CrF6Fr (R-3m) (ferromagnetic (10-11) sheets with alternating magnetization) was studied in r2SCAN, where its average volume per atom equals 18.0 Å3/atom.
Within PBEsol, Co2Cu3In5 (P3m1) is found to have an average volume per atom of 17.0 Å3/atom.
Within rSCAN, EuGe3Ni (I4mm) is found to have an average volume per atom of 18.3 Å3/atom.
Ga3Y (Pm-3m) (biaxial ε∥ = -1%, (001) plane) was studied in r2SCAN, where its average volume per atom equals 18.8 Å3/atom.
BiCa2OPSr2 (I4mm) was studied in SevenNet-0+D3(BJ) (machine-learned potential), where its average volume per atom equals 25.8 Å3/atom.
Within LAK, Al3As2BP2 (Pm) is found to have an average volume per atom of 19.6 Å3/atom.
Cu2Ge12LaSr (I4/mmm) (biaxial ε∥ = -0.5%, (100) plane) was studied in PBEsol, where its average volume per atom equals 20.2 Å3/atom.
Within r2SCAN, BaO8P2Pb2 (R3m) is found to have an average volume per atom of 14.1 Å3/atom.
Hg4SSe2Te (P4mm) was studied in LDA, where its average volume per atom equals 22.8 Å3/atom.
Ag5HfMg4 (P4/mmm) was studied in TM, where its average volume per atom equals 17.9 Å3/atom.
Within r²SCAN+rVV10, Ru4V5W (P4/mmm) is found to have an average volume per atom of 13.5 Å3/atom.
C16H20S2 (P-1) (under an applied pressure of 1 GPa) was studied in r²SCAN+D3(BJ)-ATM, where its average volume per atom equals 8.6 Å3/atom.
Within MACE-MPA-0+D3(BJ) (machine-learned potential), C7H6P2 (P21) is found to have an average volume per atom of 11.3 Å3/atom.
Within PBEsol, AuCo2Cu2In (P3m1) (under an applied pressure of 8 GPa) is found to have an average volume per atom of 12.8 Å3/atom.
Se5Sn4Te3Zn4 (Cmm2) was studied in r²SCAN+rVV10, where its average volume per atom equals 28.3 Å3/atom.
Pb3Si3Sn2 (Amm2) was studied in SCAN+rVV10, where its average volume per atom equals 30.4 Å3/atom.
Within PBEsol, AlCdPd2Sr (I-4m2) is found to have an average volume per atom of 21.0 Å3/atom.
Within PET-OMat-S (machine-learned potential), Nb10Si7 (P-31m) is found to have an average volume per atom of 16.2 Å3/atom.
Measurements on Ni2Y (Fd-3m) find a volume of 15.26 Å³/atom (diffraction). MgCu2-type Ni2Y was studied in PET-OMat-S (machine-learned potential), where its average volume per atom equals 15.3 Å3/atom.
Within MACE-MPA-0+D3(BJ) (machine-learned potential), La2STe2 (R-3m) (biaxial ε∥ = -3%, (0001) plane) is found to have an average volume per atom of 33.5 Å3/atom.
Ag2F5In (Cmcm) (biaxial ε∥ = -0.5%, (010) plane) was studied in r2SCAN, where its average volume per atom equals 17.2 Å3/atom.
Within PBEsol, Rb2K2ZnP2 (R-3m) (+3.6% uniaxial strain along [1-100]) is found to have an average volume per atom of 35.9 Å3/atom.
Within EAM (force field), CoCu5Pt (R3m) (biaxial ε∥ = +2.4%, (0001) plane) is found to have an average volume per atom of 12.4 Å3/atom.
Within PET-OMat-S (machine-learned potential), MnCoPd2Ni8 (P-1) (+1.6% biaxial strain in the (001) plane) is found to have an average volume per atom of 12.0 Å3/atom.
CuTe5 (Cmmm) was studied in PET-OMat-S (machine-learned potential), where its average volume per atom equals 33.0 Å3/atom.
As4Ga3In3P2 (P3m1) was studied in SG4, where its average volume per atom equals 24.4 Å3/atom.
AuPd2V (R-3m) was studied in HSE06, where its average volume per atom equals 15.0 Å3/atom.
Within LDA, AlAsGaP (Pmm2) (under an applied pressure of 3 GPa) is found to have an average volume per atom of 20.6 Å3/atom.
Within HSE06, AgC2K (P42/mmc) (remark: doubtful: two programs disagree under PBEsol) is found to have an average volume per atom of 26.2 Å3/atom.
Within HSE06, Ga2AsPO6 (R3m) is found to have an average volume per atom of 12.5 Å3/atom.
O6PbSc2Zr (R3) was studied in PBEsol, where its average volume per atom equals 12.9 Å3/atom.
As3In4N (Pmm2) (biaxial ε∥ = -0.75%, (001) plane) was studied in SevenNet-0 (machine-learned potential), where its average volume per atom equals 25.8 Å3/atom.